First-principles data

[HSE06 with spin-orbit coupling] RaCa2Bi2 (P-3m1): difference between the direct and fundamental band gaps (HSE06+SOC) = 0.00 eV, HSE06 energy gap without minus with spin-orbit interaction = 0.45 eV
[HSE06] MgS (No. 136): computed lowest direct bandgap = 4.49 eV
[r2SCAN+U+rVV10] O3Ti2 (No. 15): net magnetic moment μ = 0.0 μB/atom
[r2SCAN] YRuSb (F-43m): volume = 23 Å3/atom
[r2SCAN+rVV10] Hf2IrTe2 (No. 166): net magnetic moment μ = 0.0 μB/atom
[r2SCAN] Ca2Fe(CN)2 (C2/m) (remark: the magnetic order is undecided): largest atomic magnetic moment = 1.98 μB, saturation magnetic polarisation J_s = 0.21 T, modulus of the electron spin polarization P(E_F) = 10 %, energy gain of the FM state over the most stable alternative spin configuration = 4 meV per magnetic atom
[r2SCAN] LuNbPd2Sn2 (No. 122): volume = 21 Å3/atom
[r2SCANh] Ra2CdWO6 (P-3m1): computed band-gap energy = 4.2 eV
[r2SCAN+U] CoCsO2 (No. 33): volume = 18 Å3/atom
[HSE06] Cu3Lu3Sb4 (No. 220): computed lowest direct bandgap = 0.83 eV
[r2SCAN] FeRuTe4 (No. 14): formation energy per atom = -0.2 eV per atom
[r2SCAN+rVV10] AgPbTe2Tl (No. 166): volumetric mass density = 8.23 g cm⁻³, decomposition energy ΔE_d (compound minus competing phases) = 38 meV atom⁻¹, crystal binding energy relative to isolated atoms = 3.03 eV per atom
[HSE06] Br2ClSc (No. 12): computed lowest direct bandgap = 4.14 eV
[r2SCAN] B2FeRu5Ti2 (No. 127): net magnetic moment μ = 0.0 μB/atom
[r2SCAN] AsGeZr (No. 129): compression modulus = 118 GPa
[r2SCAN] BaLaNiO6Ru (No. 146): volumetric mass density = 7.07 g cm⁻³, crystal binding energy relative to isolated atoms = 5.68 eV per atom
[r2SCAN+rVV10] PbSnO3 (R-3): volumetric mass density = 7.58 g cm⁻³, decomposition energy ΔE_d (compound minus competing phases) = 31 meV atom⁻¹, crystal binding energy relative to isolated atoms = 4.69 eV per atom; vs observed: PbSnO3 (phase not stated): density = 8.1 g/cm³
[r2SCAN] B3P5W (No. 186), nonmagnetic calculation: formation energy per atom = -0.4 eV per atom
[PBEsol] MoN (P-6m2): volume = 10 Å3/atom; vs observed: MoN (P63mc): volume = 10.01 Å³/atom (diffraction)
[HSE06] Hf2LaS6Tl (No. 26): computed lowest direct bandgap = 1.83 eV
[diffusion Monte Carlo on cohesion (with LDA's fixed nodes)] Be5MgP4 (No. 14): DMC cohesive energy = 3.59 eV per atom
[r2SCAN+U+rVV10] Br5MnRb2 (No. 123): volumetric mass density = 3.78 g cm⁻³, decomposition energy ΔE_d (compound minus competing phases) = 43 meV atom⁻¹, electronic DOS g(E_F) = 0.17 per eV per atom
[r2SCAN] AgTe3 (No. 14): volumetric mass density = 5.68 g cm⁻³, decomposition energy ΔE_d (compound minus competing phases) = 79 meV atom⁻¹, crystal binding energy relative to isolated atoms = 2.38 eV per atom, electronic DOS g(E_F) = 0.05 per eV per atom
[r2SCAN] OTa (No. 221): formation energy per atom = -2.2 eV per atom
[r2SCAN] Yb2NiGa (Amm2): volumetric mass density = 8.97 g cm⁻³, decomposition energy ΔE_d (compound minus competing phases) = 60 meV atom⁻¹, crystal binding energy relative to isolated atoms = 3.31 eV per atom, electronic DOS g(E_F) = 0.93 per eV per atom
[HSE06] Cs3Cu3P2 (No. 166): volume = 30 Å3/atom
[HSE06] double perovskite Cl6Cs2InNa: computed lowest direct bandgap = 4.57 eV; vs observed: optical gap = 4.9 eV (powder, UV-vis absorption)
[optB86b-vdW] ClI5O2P2 (No. 1): computed band-gap energy = 1.4 eV
[r2SCAN] AsPU2 (No. 166) (remark: the crystal is unstable): energy released on reaction with ice = 1.91 eV per molecule
[r2SCAN] B2MgO4 (No. 40): shear modulus = 120 GPa, modulus of elasticity = 294 GPa
[r2SCAN] Ca2O6PtRh (No. 14): largest atomic magnetic moment = 0.47 μB, saturation magnetic polarisation J_s = 0.00 T, energy gain of the FM state over the most stable alternative spin configuration = -8.5 meV per magnetic atom
[r2SCAN+D4] AlCl5NP (No. 2): crystal lattice energy = 119.9 kJ mol⁻¹